PET-OMat-S (machine-learned potential) run on Ti2CN (P3m1) finished: formation energy from the elements = -1.4 eV/atom
PBE run on trigonal ScGa₂N₃ (P3m1, no. 156) finished: formation energy from the elements = -0.8 eV/atom
MACE-MPA-0+D3(BJ) (machine-learned potential) run on orthorhombic ordered Ti₀.₂₅Zr₀.₇₅O₂ (C222, no. 21) finished: frequency of the lowest Γ-point optical mode (negative values denote imaginary frequencies) = 75.28 1/cm
HSE06@PBE run on rhombohedral Cs₄HfSnCl₁₂ (R-3m, no. 166) finished: theoretical min. direct gap = 4.346 eV
HSE06 run on rhombohedral CrFeO₃ (R3c, no. 161) finished: theoretical band-gap energy = 3.1 eV [measured: CrFeO3 (alloy, R-3c): band gap 1.67 eV (diffuse reflectance at room temperature)]
PBE run on cubic trilithium antimonide finished: Voigt–Reuss–Hill shear modulus = 25.53 GPa, VRH Young's modulus = 60.94 GPa, c11 = 46.10 GPa, c12 = 26.63 GPa, c44 = 47.57 GPa
PBE run on In5PS4Cl2 (Amm2) (remark: doubtful) finished: me* = 0.81 m_0
PBE run on monoclinic TaNb₂Bi₃ (Cm, no. 8) finished: theoretical band-gap energy = 0.0 eV
PET-OMat-S (machine-learned potential) run on MnFe4Pt2Ni3 (P4mm) finished: formation energy from the elements = -0.1 eV/atom
MACE-MPA-0 (machine-learned potential) run on monoclinic ZrNb₅ (P2/m, no. 10), +0.75% uniaxial deformation along [010] finished: volume = 19 Å3/atom
PBE+D3(BJ) run on trigonal SnPtS₂Se₂ (P3m1, no. 156) finished: volume = 21 Å3/atom
PBEsol run on tetragonal HoFe₂Sn₂ (I4/mmm, no. 139), lattice fixed to that of HoRu₂Sn₂ finished: mean density of states in a window of roughly ±0.2 eV centred on EF = 1.976 states/eV per atom, spin polarisation near the Fermi level = -73.22 %, maximum site-projected spin moment = 3.504 μB
SCAN run on monoclinic In₂GeSiO₇ (Cm, no. 8), (001) in-plane biaxial strain of +3%, no out-of-plane cell relaxation (remark: doubtful) finished: hole conductivity effective mass (directional harmonic mean) = 1.773 m_0
PBEsol run on monoclinic Li₂NiZrS₄ (P2/m, no. 10) finished: density = 3.676 g/cm^3, mean nearest-neighbour distance = 2.374 Å, a-axis lattice constant = 6.197 Å, b lattice parameter = 3.445 Å, c lattice constant = 6.244 Å, β angle of the conventional unit cell = 98.17 °
LDA run on monoclinic Pd₃Ni₅Si₈ (Cm, no. 8), +1.5% uniaxial deformation along [001] finished: volume = 13 Å3/atom
PBE run on orthorhombic PdNiAg₂ (Pmmm, no. 47) finished: longest Ag bond length in the first coordination shell = 2.888 Å